Computed values

Crystal  Symmetry  Case  Functional  Remark  Result  observed
SmKS₂  R3̄m, no. 166  -  PBEsol+SOC  -  calculated bandgap 0.00 eV  -
SiGeO₄  P2₁/c, no. 14  in the TiGeO₄ lattice  r²SCAN  -  average electron effective mass 0.25 m0  -
C₆H₆N₄O₂  P1̄, no. 2  under an applied pressure of 6 GPa  HSE06+D3  -  lattice constant a 4.754 angstrom; b-axis length 6.687 angstrom; c lattice constant 9.327 angstrom; D_calc 2.010 g/cm³; average nearest-neighbor distance 1.150 angstrom; minimum distance from N to its nearest neighbors 1.010 angstrom  C6H6N4O2 (P-1): a = 5.025, b = 7.098, c = 10.12 Å (single crystal, 153 K, single-crystal diffraction, on the paper's own axes)
NbZr₃CN₃  P4/mmm, no. 123  -  MACE-MPA-0 (machine-learned potential)  without LO-TO splitting  highest phonon wavenumber at q = 0 (without LO–TO splitting) 443 cm⁻¹  -
Au₆RbCsSe₄  Cm, no. 8  -  MS0  doubtful: it includes the strain energy of another functional's geometry  ΔE_f -0.33 eV per atom  -
In2Ga4AlSb7  R3m  -  vdW-DF-cx  doubtful: it includes the strain energy of another functional's geometry  ΔE_f -0.09 eV per atom  -
niobium disulphide  Pa3̄, no. 205  -  HSE06+D3(BJ)  -  density of states N(E) averaged over approximately E_F ± 0.4 eV 0.589 states/eV per atom; modulus of rigidity (Hill average) 38.69 GPa; Young's modulus (Voigt–Reuss–Hill average) 106.4 GPa; energy relative to the P63/mmc phase 441.2 meV atom⁻¹; Poisson's ratio (Hill) 0.376; longitudinal wave velocity of the polycrystalline aggregate 6.312 km s⁻¹  -
C18H14N2S4  P21/c  -  vdW-DF-C09  -  hole effective mass (harmonic mean over directions) 4.687 m0  -
GaPd₂Mn  I4/mmm, no. 139  -  MACE-MPA-0 (machine-learned potential)  -  cell volume per atom 14.9 Å³ per atom  -
CuS₂TaO₇  Cmcm, no. 63  -  r2SCAN+D3(BJ)  -  cell volume per atom 12.8 Å³ per atom  -
lithium orthovanadate  P2/c, no. 13  -3% strain applied along the [010] axis  GGA-PBEsol  -  average electron effective mass 3.18 m0  -
Al₅Pt₂Co₂Rh  P4/mmm, no. 123  -  HISS  -  density of states N(E) averaged over approximately E_F ± 0.2 eV 0.176 states/eV per atom; spin polarization P close to the Fermi level 6.75 %; maximum site-projected spin moment 1.548 μ_B  -
carbon dioxide  P4₂/mnm, no. 136  under an applied pressure of 0.5 GPa  HSE12s  -  calculated smallest direct gap 9.290 eV  -
CaGe₂Te₃  Immm, no. 71  -  r²SCAN  doubtful  average electron effective mass 0.12 m0  -
RuMn  Pm3̄m, no. 221  -  HSE06  doubtful  density of states N(E) averaged over approximately E_F ± 0.2 eV 0.405 states/eV per atom; spin polarization P close to the Fermi level 29.19 %; maximum site-projected spin moment 3.825 μ_B  -
Cd₃MgSeTe₃  Amm2, no. 38  -  PET-MAD-S 1.6 (machine-learned potential)  -  bulk elastic modulus 39 GPa  -